Computed values

compound; space group; case; theory; remark; result; experiment
AuPt; R-3m; -; EAM (force field); -; volume 16.0 Å³/atom; -
zinc oxide; F-43m; +1.5% biaxial strain in the (111) plane; DFT-PBEsol; without LO-TO splitting; highest optical phonon frequency at Γ 371 1/cm; unstrained ZnO (P63mc): highest zone-centre phonon = 551.7 cm⁻¹ (single crystal, 10 K, inelastic neutron scattering)
strontium stannate; Pm-3m; at 20 GPa; DFT-PBEsol; without LO-TO splitting; highest optical phonon frequency at Γ 845 1/cm; -
Ba2ZrTiO6; Fm-3m; -; DFT-PBE; -; ΔE_f -3.19 eV atom⁻¹; -